First-principles data

Task: estimate the GGA-PBEsol result for Ag2ZnGeSe3Te (Cm).
Answer: mean atomic volume 25.5 Å³ per atom

Task: estimate the r²SCAN result for W2AlC (P63/mmc).
Answer: density ρ 12.83 g/cm3, average distance from each atom to its closest neighbor 2.286 Å, lattice constant a 2.982 Å, unit-cell parameter c 13.67 Å and mean distance d_avg of the 3 nearest atoms from the W site 2.123 Å

Q: What does HSE give for Ag5Cu3 (P2/m) (remark: doubtful: it includes the strain energy of another functional's geometry)?
A: The E_f is 0.07 eV atom⁻¹.

Task: estimate the GGA-PBEsol result for Fe2Mn3Pt (P-3m1) (-3.6% biaxial strain in the (0001) plane).
Answer: lattice constant a 3.928 Å, unit-cell parameter c 5.182 Å, density ρ 11.31 g/cm3, average distance from each atom to its closest neighbor 2.403 Å, minimum first-shell distance around Pt 2.485 Å and longest Pt bond length in the first coordination shell 2.591 Å

Task: estimate the EAM (force field) result for AgCu3 (C2/m) (+2.4% biaxial strain in the (001) plane).
Answer: strain-induced change in total energy 6.316 meV atom⁻¹ and average in-plane normal stress (+ tensile, − compressive) 2.877 GPa

Q: What does HSE06+D3(BJ) give for 2H-niobium diselenide (P63/mmc) (+2% uniaxial strain along [11-20])?
A: The mean atomic volume is 20.8 Å³ per atom.
Experimentally, unstrained NbSe2 (P63/mmc) has a volume of 21.44 Å³/atom (diffraction).

Q: What does r²SCAN give for IrPd3 (Pm-3m) (on the lattice of IrRh3)?
A: The polycrystalline P-wave velocity is 5.515 km s⁻¹, the speed of sound (shear waves, polycrystal) is 2.727 km s⁻¹ and the Debye temperature (elastic) is 379.2 K.

Q: What does evGW@r2SCAN give for C2H12F6N6Ti (C2/m)?
A: The calculated minimum direct band gap is 8.789 eV.